We ran r2SCAN on H at an interstitial site in B₂CN₂ (R3m) and found that its E_bind (single H interstitial) is -4.52 eV, its relaxation volume Ω_rel of an interstitial hydrogen atom is 5.3 Å³ and its change in total cell magnetisation on addition of one hydrogen atom is 1 Bohr magnetons.
We ran r2SCAN on Ni₅Pr₄Ba (Cmcm) and found that its volume per atom is 24.4 A^3/atom.
We ran r2SCAN on the (100) surface of Ca2NdMg4Ge4 (C2/m) and found that its surface energy per unit area is 0.82 J m-2.
When Ge, doped with 10^20.45 cm⁻³ Ga, grown at 450 °C is calculated with HSE (25% exact exchange in Si, 33% in Ge) defect energies in mass action (remark: in holes, at the solubility limit), the log10 of the doping limit in cm⁻³ is 20.28.
When RhZnSb (Pnma) is calculated with PBEsol, the ρ is 8.72 g/cm3 and the DOS at the Fermi level is 0.63 per eV per atom.
We ran r²SCAN+rVV10 on ZnO2 (Pa-3) and found that its net magnetic moment μ is 0.00 μB per atom.
When He at an interstitial site in Al₂WTi₂C₄ (P-6m2) is calculated with r2SCAN, the E_bind (single He interstitial) is -2.37 eV, the relaxation volume Ω_rel of an interstitial helium atom is 3.5 Å³ and the change in total cell magnetisation on addition of one helium atom is 0.00 Bohr magnetons.
We ran PBE on HfLiGe (P4/nmm) and found that its ρ is 8.27 g/cm3, its cohesive energy is 4.45 eV per atom and its DOS at the Fermi level is 0.43 per eV per atom.
When Ti5Sn3C3 (P3m1) is calculated with r2SCAN (remark: the magnetic order is undecided), the max. atomic moment is 0.06 Bohr magnetons, the saturation magnetic polarisation Js is 0.02 T, the abs(P(EF)) is 4 % and the energy advantage of parallel spin alignment over the best alternative arrangement is 2 meV per magnetic atom.
We ran r²SCAN+D4 on ThNI (R-3m) and found that its ρ is 7.77 g/cm3 and its formation energy ΔEcp relative to the most competing phases is 97 meV/atom.
Measurements on CuYTe2 (low-temperature trigonal, P-3m1) find a band gap of 0.6 eV (ceramic). When CuYTe₂ (P6₃mc) is calculated with HSE06, the theoretical band gap is 1.11 eV.
When the (3 1 0) surface of CuBa₂Si (Cmcm) is calculated with r2SCAN, the E_vac − EF is 2.10 eV.
We ran HSE06 defect energies in mass action on SiC (polytype 4H, dopant Ga, dopant concentration 10^20.65/cm³, growth temp. 2200 °C, anion share 1) and found that its log10 of the free hole concentration p in cm⁻³ is 19.03 and its dopant chemical potential relative to saturation is 0.902 eV.
When Ru₂AcB₂ (Fddd) is calculated with r2SCAN, the net magnetic moment μ is 0.00 μB per atom.
We ran r2SCAN on ZrTiPd2 (Pmmn) (no spin) and found that its E_f is -0.57 eV per atom.
When WZr (Pm-3m) is calculated with PBE, the volume per atom is 18.9 A^3/atom.
When ErNaSe₂ (R-3m) is calculated with r2SCAN, the ρ is 5.78 g/cm3 and the formation energy ΔEcp relative to the most competing phases is -147 meV/atom.
We ran HSE06 on ScKO₂ (R-3m) and found that its theoretical band gap is 5.36 eV.
As measured, InAgS2 (Pna21) has a band gap of 1.98 eV (300 K, polarized electroreflectance). When InAgS₂ (Pna2₁) is calculated with r²SCAN+rVV10, the theoretical band gap is 0.93 eV.
When Al₃USi (Cmmm) is calculated with r2SCAN, the ρ is 6.40 g/cm3, the formation energy ΔEcp relative to the most competing phases is 38 meV/atom and the DOS at the Fermi level is 0.60 per eV per atom.
When HgCu₂S₂ (C2/m) is calculated with r2SCAN, the volume per atom is 19.0 A^3/atom.
We ran HSE06+D3 on CdBaI₄ (P4/nbm) and found that its net magnetic moment μ is 0.00 μB per atom.
When MoTl₂O₆ (I-42m) is calculated with r²SCAN+U, the net magnetic moment μ is 0.00 μB per atom.
When ThTeO₄ (Pca2₁) is calculated with r²SCAN+rVV10, the E_f is -2.67 eV per atom.
We ran our DFT code (PBEsol) on Si: silicon with 2 B and 1 F added, and 1 Si removed, in charge state −1, structure 7853f9 and found that its energy difference ΔE with respect to the starting configuration is -0.46 eV.
When PbGeS₂ (P-1) is calculated with r²SCAN+rVV10, the net magnetic moment μ is 0.00 μB per atom.
Experiment gives GaP (F-43m) a band gap of 2.2 eV (zincblende, 300 K). We ran HSE06 on GaP and found that its theoretical band gap is 2.29 eV.
We ran r2SCAN on ilmenite-type NbNaO₃ (R-3) and found that its self-trapping energy of the hole polaron is 0.89 eV and its STH level depth is 2.55 eV.
When SnS:Na (30% SnSe, [Na] = 10^18.4 cm⁻³, growth temperature 350 °C, anion share 1) is calculated with VASP (PBEsol), the log10 of the free hole concentration p in cm⁻³ is 19.36, the base-10 logarithm of the equilibrium solubility in cm⁻³ is 20.27 and the dopant chemical potential relative to saturation is -0.399 eV.
We ran r²SCAN+rVV10 on Ba4Ge4H (P21/m) and found that its E_f is -0.70 eV per atom.
We ran r2SCAN on AlMoSi (P3₂12) and found that its ρ is 5.91 g/cm3, its formation energy ΔEcp relative to the most competing phases is 16 meV/atom, its cohesive energy is 5.03 eV per atom and its DOS at the Fermi level is 0.55 per eV per atom.
When LaTeI (P2₁/c) is calculated with r2SCAN, the volume per atom is 40.5 A^3/atom.